{"formula": "C₈H₂₀AuF₆N₄P", "sg": "C2/m", "case": "at 3 GPa", "xc": "rVV10", "volume [Å³/atom]": 8.1, "lab value": "C8H20AuF6N4P (C2/m) at ambient pressure: volume = 9.40 Å³/atom (90 K, diffraction)"}
{"formula": "Hf₆CN₂", "sg": "P-31m", "xc": "r2SCAN", "formation energy [eV/atom]": -1.17}
{"formula": "RbPtO₆I", "sg": "P-31c", "xc": "PBEsol", "calculated band gap [eV]": 2.00}
{"formula": "Cu₂GeSSe₂", "sg": "Cmc2₁", "xc": "r2SCAN+rVV10", "calculated band gap [eV]": 0.31}
{"formula": "C₂H₈Cl₂N₄Se₂Zn", "sg": "P-1", "xc": "TM", "remark": "doubtful: it includes the strain energy of another functional's geometry", "formation energy [eV/atom]": -0.35}
{"formula": "Ni₄GeS₄Se", "sg": "R3m", "xc": "PET-OMat-S (machine-learned potential)", "volume [Å³/atom]": 14.7}
{"formula": "TiCo₃B₂", "sg": "P6/mmm", "xc": "HSE06", "density of states within about 0.2 eV of the Fermi level [states/eV per atom]": 0.177, "spin polarisation near the Fermi level [%]": 43.26, "largest spin moment on one atom [μB]": 0.475}
{"formula": "ReSTe", "sg": "F-43m", "case": "+3% uniaxial strain along [110], other dimensions held", "xc": "optB88-vdW", "calculated band gap [eV]": 0.00}
{"formula": "C4H9PO4Se", "sg": "Pc", "xc": "DD-r2SCANH", "calculated band gap [eV]": 6.94}
{"formula": "CuNbO₃", "sg": "R-3", "xc": "GW (G₀W₀@HSE06)", "calculated band gap [eV]": 2.26, "lab value": "CuNbO3 (monoclinic, C2/m): band gap = 2.0 eV"}
{"formula": "Cs₂Hg₂S₃", "sg": "C2/m", "xc": "evGW0@PBEsol", "calculated band gap [eV]": 1.57}
{"formula": "La₄Al₂O", "sg": "I4/mmm", "case": "on the lattice of La4In2O", "xc": "r2SCAN", "bulk modulus [GPa]": 47}
{"formula": "CaSc₂Pt₃", "sg": "P4/mmm", "xc": "AM05", "remark": "doubtful: it includes the strain energy of another functional's geometry", "formation energy [eV/atom]": -1.05}
{"formula": "YAu₂Cu₃O₆", "sg": "C2/m", "xc": "r2SCAN", "density [g/cm³]": 7.115, "mean distance to the nearest neighbour [Å]": 1.879, "lattice constant a [Å]": 6.440, "lattice constant b [Å]": 9.558, "lattice constant c [Å]": 6.079, "β of the conventional cell [°]": 106.3}
{"formula": "La₃Pt₃InGaSn", "sg": "Pm", "xc": "PBEsol", "density of states within about 0.2 eV of the Fermi level [states/eV per atom]": 0.597}
{"formula": "Sn₂TiSe₅Te", "sg": "P3m1", "xc": "OFR2", "remark": "doubtful: it includes the strain energy of another functional's geometry", "formation energy [eV/atom]": -0.58}